DFT-LDA run on TiGe in P63/mmc, started as P63/mmc finished: formation energy = -0.17 eV atom⁻¹
optB88-vdW run on WSiC2 in P63mc finished: electronic density of states near the Fermi level (within about 0.2 eV) = 0.359 states/eV per atom
r2SCAN meta-GGA run on Al4PAsSb2 in Cm, +2% biaxial strain in the (100) plane (remark: without LO-TO splitting) finished: highest-frequency Γ mode without LO–TO splitting = 407 cm^-1
GGA-PBEsol run on ZnAgLuP2 in P3m1 finished: elastic stiffness coefficient c13 = 62.48 GPa, elastic stiffness coefficient c33 = 155.6 GPa, elastic stiffness coefficient c44 = 35.84 GPa, Hill-averaged Poisson ratio = 0.299, aggregate compressional wave velocity VP = 4.597 km/s, transverse elastic wave velocity in the polycrystal = 2.459 km/s
PBE+U run on CrRuBa2O6 in I4/mmm finished: highest spin magnetic moment among all atomic sites = 2.810 μB
GGA-PBEsol run on In3NAsSb in P3m1 finished: volume = 25.4 A^3/atom
GGA-PBE run on FeMnAs in P-62m, +1.5% biaxial strain in the (10-10) plane, other dimensions held (remark: doubtful: the result may have an error that comes from the set-up or the analysis) finished: average distance from each atom to its closest neighbor = 2.447 Å
rev-vdW-DF2 run on MoWO6 in Pm, +3.6% biaxial strain in the (001) plane, other dimensions held (remark: doubtful) finished: hole effective mass mh* harmonically averaged over directions = 2.360 m₀
HSE06 hybrid DFT run on CuI in P3m1 finished: calculated bandgap energy = 2.85 eV [measured: CuI (F-43m): band gap = 3.0 eV (approximate)]
HSE06 hybrid DFT run on SnZnSSe, sheet (remark: doubtful) finished: calculated bandgap energy = 0.49 eV
GGA-PBEsol run on NbTa2HfN4 in P-6m2 finished: cell parameter a = 2.982 Å, lattice constant c = 11.05 Å, mass density = 13.45 g/cm³, average distance from each atom to its closest neighbor = 2.196 Å, shortest N–neighbor distance in the first coordination shell = 2.176 Å, d_max from N to its first coordination shell = 2.238 Å
revPBE+D3 run on KRbBrI in P4/mmm, +2.4% biaxial strain in the (001) plane finished: calculated direct gap Eg,dir = 4.059 eV
PBE+U run on HfTlEuF7 in Cmcm finished: highest spin magnetic moment among all atomic sites = 6.740 μB
DFT-LDA run on TaNbO5 in Pmn21, +1% uniaxial strain along [010] finished: d_max from Nb to its first coordination shell = 2.190 Å, mean lateral strain ε_lat = -0.192 %
WC run on Ge2SbScSe5, 2D sheet finished: calculated bandgap energy = 0.72 eV
GFN1-xTB (tight binding) run on CuPt-ordered Ga2PAs in R3m, +1% uniaxial strain along [11-20] finished: lowest q = 0 optical phonon frequency ν_opt (minus sign if imaginary) = 58.49 cm^-1
HSE06@PBE run on BaSrZr2O6 in Fm-3m finished: calculated bandgap energy = 5.16 eV
DFT-LDA run on ZrSi5N8 in I-4 finished: CBM effective mass = 0.99 m₀
HSE06@PBE run on AlGaN2 in P3m1 finished: calculated direct gap Eg,dir = 3.832 eV
rVV10 run on NbMoTe4 in P-6m2 finished: volume = 27.3 A^3/atom
PET-OMat-S+D3(BJ) (machine-learned potential) run on GaIn5PAs5 in P3m1 finished: arithmetic mean of the Voigt and Reuss shear moduli = 27.25 GPa, modulus of elasticity (Hill average) = 70.43 GPa, elastic stiffness coefficient c11 = 97.85 GPa, elastic stiffness coefficient c12 = 38.57 GPa, elastic stiffness coefficient c13 = 31.56 GPa, elastic stiffness coefficient c33 = 109.0 GPa
GGA-PBEsol run on Mn3Ge in Pm-3m finished: formation energy = -0.07 eV atom⁻¹
HSE06 hybrid DFT run on Ge5Se4Te in C2/m, at 0.5 GPa finished: calculated bandgap energy = 0.30 eV
GGA-PBE run on Nb2O5 in Cm finished: CBM effective mass = 2.50 m₀ [measured: Nb2O5 (α): electron mass = 4 m_e (oxygen-deficient, n-type, Seebeck effect)]
GGA-PBE run on VMgSrO4 in I4mm, at 10 GPa finished: volume strain εV = -6.148 %
rSCAN run on NbTaAs2 in Imm2 finished: volume = 17.4 A^3/atom
GGA-PBEsol run on Fe2Co5Ni in P4/mmm finished: formation energy = 0.03 eV atom⁻¹
RPBE run on PdSn in Pnma finished: electronic density of states near the Fermi level (within about 0.2 eV) = 0.271 states/eV per atom
DFT-LDA run on 2H-GaCuO2 in P63/mmc (remark: doubtful: it includes the strain energy of another functional's geometry) finished: formation energy = -1.59 eV atom⁻¹
PET-OMAD-S (machine-learned potential) run on body-centered tetragonal Sn in I4/mmm finished: elastic stiffness coefficient c44 = 18.77 GPa, Hill-averaged Poisson ratio = 0.428 [measured: Sn (beta (white tin), I41/amd): Poisson's ratio = 0.33]
GGA-PBEsol run on CaMg2N2 in P-3m1 finished: calculated direct gap Eg,dir = 1.966 eV [measured: band gap = 3.25 eV (powder, optical reflectance)]
DFT-LDA run on Ru2Ca3S7 in C2/m, at 1 GPa finished: electronic density of states near the Fermi level (within about 0.4 eV) = 0.444 states/eV per atom